| Compound | Symmetry | Case | Method | Volume [Å³ per atom] | experiment |
|---|---|---|---|---|---|
| ScY2Al2N5 | R3m, rhombohedral | - | GGA-PBEsol | 14.1 | - |
| B2AlP3 | Imm2, orthorhombic | - | GGA-PBEsol | 14.2 | - |
| ScBSe3 | I-4m2, tetragonal | +1.5% (001) biaxial strain | PET-MAD-S 1.6 (machine-learned potential) | 21.1 | - |
| AlB2-type HoB2 | - | +2% (0001) biaxial strain | r²SCAN | 12.2 | unstrained HoB2 (P6/mmm): volume 11.85 Å³/atom (diffraction) |